GGA-PBE gives NaLi2F3 (space group Immm, #71) (at 4.5 GPa) an atomic volume of 9.4 Å3/atom.

GGA-PBE gives Pb2SnTiO6 (space group P4mm, #99) (+1.2% uniaxial strain along [110]) an atomic volume of 13.9 Å3/atom.

GGA-PBE predicts that tetragonal PbTiO3 (space group P4mm) (remark: doubtful: it relaxed to a cell whose proportions differ from the given one's by over 8%) has an atomic volume of 14.1 Å3/atom. When PbTiO3 (P4mm) is measured, the volume is 12.66 Å³/atom (90 K, diffraction).

PET-OMAD-S (machine-learned potential) predicts that alpha-zirconium (space group P6_3/mmc, #194) (at 2 GPa) has an atomic volume of 22.0 Å3/atom. Experimentally, Zr (P63/mmc) at ambient pressure has a volume of 23.28 Å³/atom (diffraction).

GGA-PBE gives AuInSTe (space group R3m, #160) an atomic volume of 29.6 Å3/atom.

rVV10 predicts that TiMo3S8 (space group P-6m2) has an atomic volume of 18.8 Å3/atom.

GGA-PBE gives Li2MnCoP2 (space group P-4m2, #115) (-1% biaxial strain in the (001) plane) an atomic volume of 13.3 Å3/atom.

GGA-PBE predicts that BiRuO3 (space group R3c) (+0.75% uniaxial strain along [0001]) has an atomic volume of 12.4 Å3/atom.

SevenNet-0 (machine-learned potential) gives Ta2Nb2VMoN6 (space group P-6, #174) an atomic volume of 11.3 Å3/atom.

PET-OMAD-S (machine-learned potential) predicts that GeSi5N8 (space group F-43m) has an atomic volume of 8.5 Å3/atom.

bond-order (force field) gives ordered Cd0.5Zn0.5Te (space group P3m1, #156) (+1.5% uniaxial strain along [11-20]) an atomic volume of 30.9 Å3/atom.

GGA-PBE gives ordered Zr0.5Ti0.5N (space group P4/mmm, #123) (at 6 GPa) an atomic volume of 10.8 Å3/atom.

GFN1-xTB (tight binding) gives anatase TiO2 (space group I41/amd) an atomic volume of 10.2 Å3/atom. In the lab, it shows a volume of 11.17 Å³/atom (diffraction).

CHGNet 0.3.0 (machine-learned potential) predicts that Pb2TiMnO6 (space group P4/mmm, #123) has an atomic volume of 12.2 Å3/atom.

SevenNet-l3i5 (machine-learned potential) gives Fe3Co2Ni (space group P4/mmm, #123) an atomic volume of 11.5 Å3/atom.

r2SCAN+D3(BJ) predicts that TaGe2Sb (space group P3m1, #156) has an atomic volume of 24.3 Å3/atom.

GGA-PBEsol gives GdYGe2 (space group Amm2) (-0.5% biaxial strain in the (100) plane) an atomic volume of 22.2 Å3/atom.

GGA-PBEsol gives Ga2Al2B3As7 (space group I-4m2) (at 10 GPa) an atomic volume of 17.0 Å3/atom.

GGA-PBEsol predicts that Fe5Co2Pt2Pd (space group P4/mmm, #123) has an atomic volume of 12.4 Å3/atom.

MACE-MPA-0 (machine-learned potential) predicts that aluminum orthotantalate (space group P-4m2, #115) has an atomic volume of 10.2 Å3/atom. In experiments on AlTaO4 (C2/m), the volume is 11.73 Å³/atom (diffraction).

rev-vdW-DF2 gives elemental iron (space group Fm-3m, #225) (remark: doubtful) an atomic volume of 10.0 Å3/atom. In experiments on Fe (Fm-3m), the volume is 11.58 Å³/atom (diffraction).

rev-vdW-DF2 gives WZrSe4 (space group P3m1) an atomic volume of 22.8 Å3/atom.

rev-vdW-DF2 predicts that Pb2InVO6 (space group Pmm2, #25) has an atomic volume of 14.7 Å3/atom.

GGA-PBE predicts that Nb3Sb (space group Pm-3n, #223) (+0.8% uniaxial strain along [001]) has an atomic volume of 18.5 Å3/atom. Measurements on unstrained Nb3Sb (Pm-3n) find a volume of 18.19 Å³/atom (diffraction).

GGA-PBEsol gives LuLa4Sc3Si4 (space group C2/m, #12) (-1% uniaxial strain along [001]) an atomic volume of 24.6 Å3/atom.

LDA predicts that Cu2Al3 (space group P-3m1, #164) (-0.8% biaxial strain in the (0001) plane) has an atomic volume of 14.0 Å3/atom.

SevenNet-l3i5+D3(BJ) (machine-learned potential) predicts that Ga5As2Sb3 (space group R3m) (+2% biaxial strain in the (0001) plane) has an atomic volume of 26.4 Å3/atom.

GGA-PBE predicts that zincblende aluminium nitride (+0.8% biaxial strain in the (001) plane) has an atomic volume of 10.7 Å3/atom. In the lab, unstrained AlN (P63mc) shows a volume of 10.43 Å³/atom (diffraction).

GGA-PBE gives Pb3Si (space group R3m, #160) an atomic volume of 37.2 Å3/atom.

r²SCAN predicts that ordered In0.5Ga0.5N (space group Cm, #8) has an atomic volume of 13.4 Å3/atom.

r2SCAN+rVV10 gives molybdenum (space group I4/mmm, #139) an atomic volume of 15.9 Å3/atom. Experiment gives Mo (Im-3m) a volume of 15.59 Å³/atom (diffraction).

optB88-vdW gives Ga2AlPAs2 (space group I-4m2, #119) (+2% biaxial strain in the (001) plane) an atomic volume of 23.4 Å3/atom.